DFT results

crystal  symmetry  case  theory  remark  result  measured
Ba2GaVO6  #25  -  HSE06  -  calculated energy gap 2.28 eV  -
HfTi3O8  #12  -  CHGNet 0.3.0 (machine-learned potential)  -  volume per atom 11.2 Å³/atom  -
BaZrTe3  #194  -  PET-MAD-S 1.6 (machine-learned potential)  -  volume per atom 34.8 Å³/atom  -
LaLuAl2O6  #44  (100) in-plane biaxial strain of -1.5%, no out-of-plane cell relaxation  GGA-PBEsol  doubtful  hole effective mass (harmonic mean over directions) 1.051 m0  -
Zn2PCl  #187  -  LDA  -  C44 28.84 GPa  -
RuRh  C2/m  +1.6% biaxial strain in the (100) plane  GGA-PBE  -  largest Ru–ligand distance in the first coordination shell 2.775 Å; lattice strain perpendicular to the (100) planes -0.728 %  -
wurtzite gallium(III) antimonide  -  -  r²SCAN  -  calculated energy gap 0.38 eV  GaSb (P63mc): band gap = 0.84 eV (nanostructure, monochromated valence EELS onset)
NbSiC2  #156  -  RPBE  -  DOS within ~0.4 eV of E_F 0.410 states/eV per atom  -
ZrSn3C4  #215  +0.5% [001] uniaxial strain  GGA-PBEsol  doubtful  hole effective mass (harmonic mean over directions) 0.713 m0  -
Hf3ZrO8  P-4m2  -  r2SCAN+rVV10  -  formation energy per atom -3.92 eV atom⁻¹  -
TiGe2O6  #5  under biaxial strain of +2.25% in the (001) plane  WC  -  volume per atom 15.0 Å³/atom  -
InAlO3  #146  under biaxial strain of +0.75% in the (0001) plane  HSE06@PBE  -  calculated energy gap 3.93 eV  -
NaBa4CrO6  #63  -  PBE+U  -  total magnetic moment per atom 0.25 Bohr magnetons per atom  -
Sc2GeSnO7  #8  -  HSEsol  -  calculated minimum vertical band gap 5.348 eV  -
hexagonal cadmium monosulfide  -  -  MACE-MPA-0 (machine-learned potential)  -  lowest q = 0 optical phonon frequency ν_opt (minus sign if imaginary) 40.05 1/cm  -
cubic palladium diselenide  -  under biaxial strain of +1.6% in the (111) plane  rVV10  -  DOS within ~0.4 eV of E_F 0.590 states/eV per atom; elastic strain energy 3.225 meV per atom; average in-plane normal stress (+ tensile, − compressive) 1.548 GPa  -
YHO2  Pnma  -  GGA-PBE  -  formation energy per atom -2.66 eV atom⁻¹  -
FeMnSSe  #160  under biaxial strain of +1.2% in the (10-10) plane  GGA-PBEsol  -  length of lattice vector a 3.464 Å; c-axis lattice parameter 16.62 Å; ρ_calc 6.326 g/cm³; mean nearest-neighbour distance 2.337 Å; minimum first-shell coordination distance d_min of Mn 2.401 Å; largest Mn–ligand distance in the first coordination shell 2.611 Å  -
Hf2TiC3  I4/mmm  -  GGA-PBEsol  -  volume per atom 11.5 Å³/atom  -
HfTi2NbSi8  #38  under biaxial strain of +1.5% in the (001) plane  GGA-PBEsol  -  DOS within ~0.4 eV of E_F 0.347 states/eV per atom; elastic strain energy 6.727 meV per atom; average in-plane normal stress (+ tensile, − compressive) 4.776 GPa  -
Hg2STe  #156  -  r²SCAN  -  bulk modulus K 46 GPa  -
BaSrTi2O6  Cm  +0.5% uniaxial strain along [100]  rigid-ion Morse (force field)  doubtful  elastic strain energy 0.245 meV per atom; stress along the uniaxial loading direction (positive for tension) 1.227 GPa  -
CuPt-ordered InGaAs2  R3m  at 1 GPa  GGA-PBEsol  -  length of lattice vector a 4.133 Å; c-axis lattice parameter 20.33 Å; ρ_calc 5.538 g/cm³; mean nearest-neighbour distance 2.487 Å; mean bond length between the As site and its 4 nearest neighbours 2.536 Å  -
WTi2VSi4  #25  -  GGA-PBE  -  length of lattice vector a 3.123 Å; b 7.890 Å; c-axis lattice parameter 4.699 Å; ρ_calc 6.349 g/cm³; mean nearest-neighbour distance 2.571 Å; minimum first-shell coordination distance d_min of Si 2.532 Å  -